DFT results

HSEsol predicts that monoclinic HfO2 (space group P2_1/c) has a calculated band-gap energy of 5.5 eV. Experimentally, it has a band gap of 5.7 eV (monoclinic).
r2SCAN gives Mg2Cd2ZnHgTe6 (space group C2) (-0.5% biaxial strain in the (100) plane) an electron effective mass m* of 0.12 m_0.
HSE06 gives TiZrPb2O6 (space group P4mm) (+1.6% axial strain in the [100] direction) a calculated band-gap energy of 3.6 eV.
PET-OMat-S (machine-learned potential) predicts that NiCo3Fe4 (space group Cmmm) has a heat of formation of 0.0 eV per atom.
LDA (VWN) predicts that B2 TiCo (space group Pm-3m) (-2.25% uniaxial strain along [111], other dimensions held) has a DOS within ~0.2 eV of EF of 1.359 states/eV per atom, an average Fermi velocity of 3.243 10⁵ m/s and a largest local spin magnetic moment μ_spin of 0.000 Bohr magnetons.
r2SCAN gives ZrTi3Si8 (space group Amm2) (-1.5% uniaxial strain along [100]) a maximum first-shell Si–neighbour separation r_max of 3.151 Å and a mean transverse normal strain of 0.399 %.
MACE-MPA-0 (machine-learned potential) predicts that SrAl2HfO6 (space group P4/mmm) has a G_Hill of 107.4 GPa, a Young's modulus (Voigt–Reuss–Hill average) of 269.6 GPa, a C11 of 298.8 GPa, a C12 of 146.0 GPa, a C13 of 104.0 GPa and a C33 of 350.0 GPa.
r2SCAN+D3(BJ) predicts that InBAsSb (space group R3m) has a DOS within ~0.2 eV of EF of 0.338 states/eV per atom and an average Fermi velocity of 8.153 10⁵ m/s.
r2SCAN predicts that ZrGeSi2O8 (space group P3) (at 8 GPa) has an electron effective mass m* of 0.58 m_0.
PBE+D3(BJ) gives SnTiS4 (space group P-3m1) (+2.4% isotropic strain within the (0001) plane) a strain energy Es of 10.53 meV atom⁻¹ and an average in-plane normal stress (+ tensile, − compressive) of 3.574 GPa.
PET-OMAD-S (machine-learned potential) predicts that InAl5N6 (space group Cm) (-1% uniaxial strain along [100]) has a strain energy Es of 0.922 meV atom⁻¹ and a uniaxial stress σ (positive in tension) of -2.628 GPa.
LDA gives MgZn2O3 (space group Cm) (+0.75% biaxial strain in the (001) plane) a length of lattice vector a of 11.71 Å, a lattice parameter b of 3.242 Å, a unit cell dimension c of 7.494 Å, a mass density of 4.899 g cm⁻³, an average nearest-neighbor distance ⟨dNN⟩ of 1.948 Å and a minimum first-shell coordination distance d_min of Mg of 1.945 Å.
PBEsol gives tetragonal TiBaO3 (space group P4mm) (+0.5% isotropic strain within the (001) plane) a lowest zone-center optical phonon frequency (negative if imaginary) of -159.3 cm^-1, an average ε∞ of 6.269, a directionally averaged long-wavelength refractive index of 2.504 and a refractive index difference ne − no of -0.141. Measurements on unstrained TiBaO3 (P4mm) find a refractive index of 2.4 (average index) and a size of the birefringence of 0.07 (single crystal). Measurements on unstrained TiBaO3 (tetragonal perovskite, P4mm) find an electronic permittivity of 5.3 (single crystal, ellipsometry).
r2SCAN gives V3NiNa2O10 (space group Pm) a largest local spin magnetic moment μ_spin of 1.750 Bohr magnetons.
PET-OMat-S (machine-learned potential) gives ordered K1.5Li1.5Bi (space group P-6m2) a C11 of -2.29 GPa, a C12 of 43.65 GPa, a C13 of 6.89 GPa, a C33 of 23.67 GPa and a C44 of 2.69 GPa.
PBEsol predicts that rutile GeO2 (space group P4_2/mnm) (+1.12% shear, axes [110] and [001]) has an average nearest-neighbor distance ⟨dNN⟩ of 1.880 Å, a minimum first-shell coordination distance d_min of Ge of 1.877 Å and a maximum first-shell Ge–neighbour separation r_max of 1.918 Å.
PBEsol gives HgNa2I4 (space group I-4) (+2% isotropic strain within the (001) plane) a hole eff. mass (directional harmonic avg.) of 0.890 m_0, a strain energy Es of 0.609 meV atom⁻¹ and an average in-plane normal stress (+ tensile, − compressive) of 0.101 GPa.
PBE predicts that Sc2PbTiO6 (space group P4/mmm) has a mass density of 5.683 g cm⁻³, an average nearest-neighbor distance ⟨dNN⟩ of 2.148 Å, a length of lattice vector a of 3.953 Å, a unit cell dimension c of 8.245 Å and an average Ti-site bond length (12 nearest neighbors) of 2.617 Å.
r2SCAN predicts that Ta2ZrGe3 (space group P-3m1) has a DOS within ~0.2 eV of EF of 0.467 states/eV per atom.
PET-MAD-S 1.6 (machine-learned potential) gives Hf2Zr3TiN6 (space group Cm) (+0.5% biaxial strain in the (001) plane) a volume per atom of 12 A^3/atom.
LDA predicts that IrLaSi3 (space group I4mm) has a DOS within ~0.2 eV of EF of 0.326 states/eV per atom.
PBE gives ZrPtSi2 (space group Pmc21) (remark: doubtful: it includes the strain energy of another functional's geometry) a heat of formation of -0.6 eV per atom.
PBE gives AgCrTe2 (space group R3m) (+3% biaxial strain in the (0001) plane, other dimensions held) a calculated band-gap energy of 0.0 eV.
CHGNet 0.3.0 (machine-learned potential) gives In2Te5 (space group I4/m) (uniaxial ε_[001] = +2.25%, ε⊥ = 0) a strain energy Es of 0.681 meV atom⁻¹ and a uniaxial stress σ (positive in tension) of 0.263 GPa.
PBEsol gives Ag2In2SeTe3 (space group Amm2) a volume per atom of 32 A^3/atom.
GFN1-xTB (tight binding) gives CSi9 (space group I-4m2) (remark: doubtful: so small a gap may close between the k-points) a calculated band-gap energy of 0.1 eV.
PBEsol gives InLiCs2Cl6 (space group P4/mmm) (-1.6% isotropic strain within the (001) plane) a strain perpendicular to the (001) plane of 1.540 %.
PBEsol gives Li3PO4 (space group I4/mmm) a mass density of 3.179 g cm⁻³, an average nearest-neighbor distance ⟨dNN⟩ of 1.799 Å, a length of lattice vector a of 3.812 Å, a unit cell dimension c of 8.324 Å and an average P-site bond length (6 nearest neighbors) of 1.797 Å. Measurements on Li3PO4 (lithiophosphate, Pmn21) find a density of 2.46 g/cm³ (measured specific gravity).
MACE-MPA-0 (machine-learned potential) gives CeBaNaPO6 (space group F-43m) a volume per atom of 13 A^3/atom.
SevenNet-l3i5 (machine-learned potential) gives Sn2LaRbS6 (space group P4/mmm) a volume per atom of 26 A^3/atom.
PBEsol gives Rh9Mo (space group P-6m2) a volume per atom of 14 A^3/atom.
PBEsol gives WMoO6 (space group Pmm2) a volume per atom of 14 A^3/atom.